Simulation summary

* pyrite FeS2, at p = 5 GPa: DFT-LDA volume 12 Å³ per atom; vs experiment: FeS2 (Pa-3) at ambient pressure: volume 13.24 Å³/atom (diffraction)
* Ba3SrTa2O9 in P-3m1, +2.4% biaxial strain in the (10-10) plane: HSE volume 16 Å³ per atom; vs experiment: unstrained Ba3SrTa2O9 (P63/mmc): volume 16.34 Å³/atom (diffraction)
* VW3 in #225: SOGGA volume 15 Å³ per atom
* Al4SbAsBi2 in I-4: PBE0 volume 29 Å³ per atom
* HgInPSe in #160: DFT-LDA volume 26 Å³ per atom
* AgRbSe in #129: PET-MAD-S 1.6 (machine-learned potential) volume 28 Å³ per atom
* AgAl2ISe3 in #8: r²SCAN volume 28 Å³ per atom
* AgCuN2Ti4Zr2 in #139: r2SCAN+D3(BJ)+SOC volume 15 Å³ per atom
* N3Ta2Ti in #194: r2SCAN+SOC volume 10 Å³ per atom
* VNbC2 in P-6m2: r2SCAN+SOC volume 12 Å³ per atom
* orthorhombic S2Si, +3% [100] uniaxial strain: HSE06+D3 volume 26 Å³ per atom; vs experiment: unstrained S2Si (Ibam): volume 24.96 Å³/atom (diffraction)
* Cl in #87: r2SCAN+D3(BJ) volume 30 Å³ per atom; vs experiment: Cl (Cmce): volume 28.35 Å³/atom (100 K, diffraction)
* Hf2Ir6Sc3Zr in #12: PET-MAD-S 1.6 (machine-learned potential) volume 17 Å³ per atom
* V4CrFe in P4/mmm, -1% biaxial strain in the (001) plane: r²SCAN volume 12 Å³ per atom
* BiNbO4 in #5: PET-OMAD-S (machine-learned potential) volume 15 Å³ per atom; vs experiment: BiNbO4 (P-1): volume 13.55 Å³/atom (diffraction)
* Te2Se in P63mc, at 6 GPa: HSE06+D3(BJ) volume 25 Å³ per atom